First-principles data

Q: What does PBEsol give for tetragonal Li₄SrSe₂I₂ (P4/mmm)?
A: The computed band gap is 2.00 eV.

Task: estimate the WC result for cubic PdCd₃ (Pm3̄m).
Answer: computed band gap 0.00 eV

Q: What does HSE06@PBE give for GeSiO4 (P63)?
A: The computed band gap is 6.12 eV.

Q: What does PBE give for monoclinic Ti₂PtNiSi₄ (Pm) (under biaxial strain of +1% in the (010) plane)?
A: The computed band gap is 0.00 eV.

Q: What does r2SCAN give for rhombohedral ordered MnS₀.₅Se₀.₅ (R3̄m) (nonmagnetic calculation)?
A: The computed band gap is 0.00 eV.

Q: What does HSEsol give for tetragonal lead metastannate (PbSnO₃) (P4mm) (in the unit cell of PbTiO₃)?
A: The computed band gap is 3.28 eV.
In the lab, unstrained PbSnO3 (Fd-3m) shows a band gap of 2.8 eV (powder, UV-vis diffuse reflectance).

Task: estimate the HSE03 result for tetragonal barium iron niobate (Ba₂FeNbO₆) (P4/mmm) (pressure: 7.5 GPa).
Answer: computed band gap 0.00 eV

Task: estimate the GW (G₀W₀@PBEsol) result for rock salt barium oxide.
Answer: computed band gap 3.17 eV
Experiment gives it a band gap of 4.0 eV (rocksalt).

Task: estimate the HSE06@PBE result for orthorhombic ordered In₀.₅Ga₀.₅P (Pmn2₁) (+4.5% [001]/[100] shear strain).
Answer: computed band gap 1.69 eV
As measured, In0.5Ga0.5P (phase not stated) has a band gap of 1.83 eV (p-type layer in tandem cell).

Q: What does PBEsol give for BaSr3F8 (Pm-3m)?
A: The computed band gap is 6.35 eV.

Q: What does WC give for tetragonal NbWCr₂N₂ (P4/nmm) (P4/nmm atomic arrangement with 0% mixed pairs)?
A: The computed band gap is 0.00 eV.

Q: What does PBE give for tetragonal ordered Hf₀.₅Ti₀.₅O₂ (P4̄2₁m) (-2.4% biaxial strain parallel to (110), zero out-of-plane strain)?
A: The computed band gap is 2.45 eV.
Experimentally, Hf0.5Ti0.5O2 (orthorhombic, Pbcn) has an optical gap of 3.42 eV (film, annealed, indirect allowed transition, XPS Hf:Ti 0.38:0.62, optical absorption).